PBEsol predicts that ZrMoN2 (P-6m2) (+0.5% biaxial strain in the (0001) plane) has a lattice parameter a of 3.641 Å, a lattice constant c of 4.409 Å, a density ρ of 7.057 g cm⁻³, a mean nearest-neighbour (NN) spacing of 2.102 Å, a shortest N–neighbor distance in the first coordination shell of 2.102 Å and a maximum first-shell bond length around nitrogen of 2.205 Å. PBE predicts that orthorhombic BaSr2Ru3O9 (Cmmm) (-4.5% (100) biaxial strain, out-of-plane dimension fixed) (remark: doubtful) has a largest on-site spin moment of 0.915 μB. rev-vdW-DF2 gives BN (P-6m2) (+1.5% biaxial strain in the (0001) plane) a lowest Γ-point phonon frequency excluding acoustic modes (imaginary reported as negative) of 54.22 cm-1. PET-OMAD-S (machine-learned potential) predicts that monoclinic CdHg2Se3 (Cm) has a lowest Γ-point phonon frequency excluding acoustic modes (imaginary reported as negative) of 19.80 cm-1. In the lab, Nb2C (phase not stated) shows a formation enthalpy of -45.4 kcal/mol, or -0.656 eV/atom (298 K). PET-OMat-S (machine-learned potential) predicts that Nb2C (Fd-3m) has an enthalpy of formation of -0.43 eV per atom. LDA predicts that Ta2SbVO10 (Pm) (at 10 GPa) has a calculated band-gap energy of 0.93 eV. PET-OMAD-S (machine-learned potential) gives monoclinic AuCu3Sn4 (C2/m) (under +4.5% shear between [010] and [100]) an energy difference ΔE with respect to the unstrained lattice of 4.477 meV per atom and a shear stress τ of 1.641 GPa. Measurements on NaNiO2 (C2/m) find an ordered moment of 1 μB (monoclinic Jahn-Teller distorted layered structure, powder, for Ni, neutron diffraction). PBEsol predicts that monoclinic NaNiO2 has a DOS within ~0.2 eV of EF of 0.251 states/eV per atom, a mean Fermi velocity ⟨vF⟩ of 1.375 10⁵ m/s, a DOS spin polarization near EF of 87.06 % and a largest on-site spin moment of 0.701 μB. LDA predicts that trigonal ordered GaSe0.875S0.125 (P3m1) (+1% (0001) biaxial strain) has a calculated lowest direct bandgap of 0.340 eV. LDA gives ilmenite MgSnO3 a volume of 11.2 A^3/atom. CHGNet 0.3.0 (machine-learned potential) gives Ti3B2Si (P63/mmc) (-0.8% biaxial strain in the (0001) plane) an energy difference ΔE with respect to the unstrained lattice of 0.931 meV per atom and a half-trace of the in-plane stress tensor (compression negative) of -1.673 GPa. r2SCAN gives ferroelectric LiNbO3 (R3c) (-3% uniaxial strain along [1-100]) a hole effective mass (harmonic mean over directions) of 1.880 m_0, an energy difference ΔE with respect to the unstrained lattice of 5.592 meV per atom and an axial stress under uniaxial loading (tensile positive) of -5.754 GPa. BLYP gives hexagonal ScCr2 (P63/mmc) (remark: doubtful: it includes the strain energy of another functional's geometry) an enthalpy of formation of 0.11 eV per atom. Measurements on unstrained NbC (Fm-3m) find a zone-centre TO phonon of 17 THz, or 567 cm⁻¹ (zone-centre optical mode, TO and LO not distinguished). PBE gives rocksalt NbC (Fm-3m) (+1.5% (001) biaxial strain) (remark: without LO-TO splitting) a highest-frequency Γ mode without LO–TO splitting of 537 cm-1. PBE predicts that monoclinic Zr2TiN3 (C2/m) (-0.8% [010] uniaxial strain) has a lattice parameter a of 16.54 Å, a unit-cell parameter b of 3.153 Å, a lattice constant c of 5.508 Å, a density ρ of 6.676 g cm⁻³, a mean nearest-neighbour (NN) spacing of 2.214 Å and a shortest N–neighbor distance in the first coordination shell of 2.164 Å. PBE predicts that cubic MnFeCo6 (Fm-3m) (in the MnFePd6 lattice) has a mean nearest-neighbour (NN) spacing of 2.762 Å and an average of the 12 shortest interatomic distances from the Co site of 2.762 Å. PBEsol predicts that CSi2N4 (P21/m) (remark: doubtful) has a lowest Γ-point phonon frequency excluding acoustic modes (imaginary reported as negative) of -63.91 cm-1. PBEsol predicts that infinite-layer CaFeO2 (P4/mmm) has a DOS within ~0.2 eV of EF of 0.455 states/eV per atom, a mean Fermi velocity ⟨vF⟩ of 3.777 10⁵ m/s, a DOS spin polarization near EF of -56.73 %, a Hill shear modulus of 84.48 GPa, an E_Hill of 207.8 GPa and a c11 of 316.2 GPa. PBEsol predicts that Cd3MnO4 (Pm-3m) (-4.5% uniaxial strain along [001]) has a density ρ of 7.631 g cm⁻³, a mean nearest-neighbour (NN) spacing of 2.217 Å, a shortest Cd–neighbor distance in the first coordination shell of 2.217 Å, a maximum first-shell bond length around cadmium of 2.366 Å and an average strain perpendicular to the loading direction of 1.882 %. PET-OMat-S (machine-learned potential) gives rhombohedral Rb4PtPd (R-3m) (in the K4PtPd lattice) a c44 of 6.27 GPa, an isotropic Poisson ratio (VRH) of 0.393, a polycrystalline longitudinal elastic wave velocity vl of 2.301 km s⁻¹, an aggregate shear-wave velocity VS of 0.965 km s⁻¹ and an elastic Debye temperature θD of 95.88 K. PET-OMat-S (machine-learned potential) predicts that orthorhombic Ag2PdSn (Pmmn) has an enthalpy of formation of -0.20 eV per atom. PBE predicts that La2ScNb (Pmm2) has a volume of 28.4 A^3/atom. PBEsol gives monoclinic TaNb2VO10 (Pm) (-1.5% (001) biaxial strain) a calculated band-gap energy of 1.62 eV. PBEsol+U gives a sheet of CrCl3 a net magnetization of 0.75 μ_B/atom. PBE predicts that trigonal Se (P3121) (remark: doubtful: it relaxed to a cell whose proportions differ from the given one's by over 8%) has a lowest Γ-point phonon frequency excluding acoustic modes (imaginary reported as negative) of 89.42 cm-1. GLLB-SC predicts that monoclinic YScInN3 (C2/m) (pressure: 12 GPa) has a hole effective mass (harmonic mean over directions) of 0.643 m_0. PBE predicts that rhombohedral ordered Na0.5Li0.5NbO3 (R3) has a calculated lowest direct bandgap of 3.191 eV. PBE gives orthorhombic MgCuO2 (Pmn21) a density ρ of 4.147 g cm⁻³, a mean nearest-neighbour (NN) spacing of 1.965 Å, a lattice parameter a of 3.308 Å, a unit-cell parameter b of 5.530 Å, a lattice constant c of 5.247 Å and an average of the 4 shortest interatomic distances from the Cu site of 1.980 Å. SevenNet-l3i5 (machine-learned potential) predicts that trigonal TaV2N3 (P-3m1) has an enthalpy of formation of -0.99 eV per atom. PBE predicts that tetragonal PtCuAl4 (P4/mmm) (pressure: 6 GPa) has a lattice parameter a of 4.143 Å, a lattice constant c of 5.708 Å, a density ρ of 6.212 g cm⁻³, a mean nearest-neighbour (NN) spacing of 2.500 Å, a shortest Al–neighbor distance in the first coordination shell of 2.492 Å and a maximum first-shell bond length around aluminum of 2.937 Å. PBE gives monoclinic Ag3Cu3Sn2 (Pm) (uniaxially strained by +3% along [100], zero transverse strain) (remark: doubtful: the k-mesh, or the interpolation on it, may be too coarse) a DOS within ~0.2 eV of EF of 0.278 states/eV per atom. PET-OMat-S (machine-learned potential) gives rhombohedral ordered Ge0.9Si0.1 (R3m) (under +1.5% shear between [1-100] and [0001]) an energy difference ΔE with respect to the unstrained lattice of 0.737 meV per atom and a shear stress τ of 0.616 GPa.